Task: estimate the GGA-PBE result for Na3Sb [Cmcm].
Answer: volume 30.3 Å³ per atom
Experimentally, Na3Sb (P63/mmc) has a volume of 29.48 Å³/atom (diffraction).

Q: What does r2SCAN+rVV10 give for HfAg3NaTe4 [P-43m]?
A: The volume is 31.8 Å³ per atom.

Q: What does r2SCAN+D4 give for IrAsBr [P-3m1]?
A: The density is 8.83 g/cm^3 and the E_hull (compound itself excluded from the hull) is 82 meV atom⁻¹.

Task: estimate the r2SCAN+U result for Ni9O10 [P-1].
Answer: density 6.40 g/cm^3

Task: estimate the r²SCAN result for ScTaO4 [P21].
Answer: volume 10.9 Å³ per atom

Q: What does r2SCAN+rVV10 give for NiLi2O2 [P-3m1]?
A: The density is 4.24 g/cm^3 and the cohesion energy is 4.45 eV atom⁻¹.

Q: What does r²SCAN give for Ru2Se3Br [R-3]?
A: The volume is 18.3 Å³ per atom.

Q: What does r²SCAN give for FeNa2O3 [C2/m]?
A: The volume is 10.6 Å³ per atom.

Q: What does PBEsol+DMFT at 600 K, paramagnetic give for SrLa2Ti2O7 [I4/mmm] (double counting: following, kelvin: 600)?
A: The paramagnetic DMFT band gap is 0.0 eV, the DMFT mass enhancement is 1.6, the γ_DMFT per f.u. is 21.1 mJ/(mol K²), the maximum persistent local magnetic moment along one axis in the paramagnetic state (DMFT) is 0.3 Bohr magnetons and the maximum DMFT instantaneous local moment √⟨m_z²⟩ is 1.32 Bohr magnetons.

Task: estimate the r2SCAN+U result for CuMn2F6 [P2].
Answer: volume 12.4 Å³ per atom

Q: What does r2SCAN+U give for FeLi2O3 [C2/c]?
A: The density is 3.92 g/cm^3 and the E_hull (compound itself excluded from the hull) is 8 meV atom⁻¹.

Q: What does GGA-PBE give for PdCo2MnN [P4/mmm]?
A: The formation energy from the elements is -0.10 eV atom⁻¹.

Q: What does GGA-PBE give for Li5Ge2 [Immm]?
A: The theoretical band gap E_g is 0.00 eV.

Task: estimate the HSE06 result for GaAuTi [F-43m].
Answer: theoretical direct band gap 1.37 eV

Task: estimate the r²SCAN result for Cd3TeO6 [P21/c].
Answer: volume 12.6 Å³ per atom

Task: estimate the an estimate of Ce³⁺'s light (PBEsol ΔSCF and a learned potential's force constants, scaled to measurement) result for elpasolite LuNaCs2F6.
Answer: estimated E_em (Ce³⁺, 5d→4f) 3.90 eV

Q: What does r2SCAN+rVV10 give for KNa2BiF6 [Pmn21]?
A: The formation energy from the elements is -2.86 eV atom⁻¹.

Task: estimate the r²SCAN result for GdMg7Rh2 [P2/m].
Answer: site magnetic moment (max.) 7.11 Bohr magnetons, magnetic polarization J 0.00 T, magnitude of the spin polarization at the Fermi level 0.0 % and energy change from FM to the most stable non-FM ordering -4 meV per magnetic atom

Task: estimate the r²SCAN result for CuMn2(HAsO4)2(OH)2 [P21/c].
Answer: formation energy from the elements -1.34 eV atom⁻¹

Task: estimate the HSE06 result for Rb2WNF5 [Cm].
Answer: theoretical band gap E_g 4.78 eV

Q: What does HSE06 give for SrNaSb [F-43m]?
A: The theoretical direct band gap is 2.30 eV.

Task: estimate the r²SCAN result for tetragonal Na3PS4 [P-421c].
Answer: density 2.22 g/cm^3, E_hull (compound itself excluded from the hull) -46 meV atom⁻¹ and cohesion energy 3.36 eV atom⁻¹
Experimentally, Na3PS4 (cubic, I-43m) has a density of 2.2 g/cm³ (approximate value).

Q: What does r²SCAN give for IrBaF6 [R-3]?
A: The formation energy from the elements is -2.73 eV atom⁻¹.

Task: estimate the r²SCAN result for WNiY2O7 [Imma] (remark: the magnetic order is undecided).
Answer: site magnetic moment (max.) 1.61 Bohr magnetons and magnetic polarization J 0.18 T